DFT results

Q: What does DFT-LDA give for Pt3TeSSe4 (Cm) (remark: doubtful: it includes the strain energy of another functional's geometry)?
A: The energy of formation is -0.41 eV/atom.

Task: estimate the PET-OMAD-S (machine-learned potential) result for ordered Sn0.25Ge0.375Si0.375 (R3m).
Answer: lowest optical phonon at the zone centre (negative if imaginary) 35.88 cm⁻¹

Q: What does DFT-LDA give for LaPb3 (Pm-3m)?
A: The volume is 28.2 Å³/atom.
Experiment gives it a volume of 30.16 Å³/atom (diffraction).

Q: What does PBE+D3(BJ) give for PbVSSe3 (P3m1)?
A: The energy of formation is -0.29 eV/atom.

Task: estimate the DFT (PBEsol) result for ordered Mg0.25Zn0.75O (Amm2) (remark: doubtful).
Answer: mean electronic relative permittivity 4.558 and long-wavelength refractive index (mean over directions) 2.135

Q: What does PET-MAD-S 1.6 (machine-learned potential) give for WMo2C3 (P-6m2) (+2% uniaxial strain along [1-100])?
A: The energy relative to the unstrained cell is 6.062 meV/atom and the uniaxial stress, positive in tension is 9.486 GPa.

Q: What does HSE03 give for ordered In0.5Al0.5P (R3m) (under biaxial strain of -1% in the (0001) plane)?
A: The theoretical band gap is 1.62 eV.
When In0.5Al0.5P (zincblende random alloy, F-43m) is measured, the smallest direct gap is 2.6 eV (film, low-temperature optical absorption).

Q: What does MACE-MPA-0 (machine-learned potential) give for a sheet of Ge2Bi3SbTe8 (+1.5% biaxial strain in its plane)?
A: The energy relative to the unstrained cell is 2.774 meV/atom and the mean in-plane stress, positive in tension is 1.214 N/m.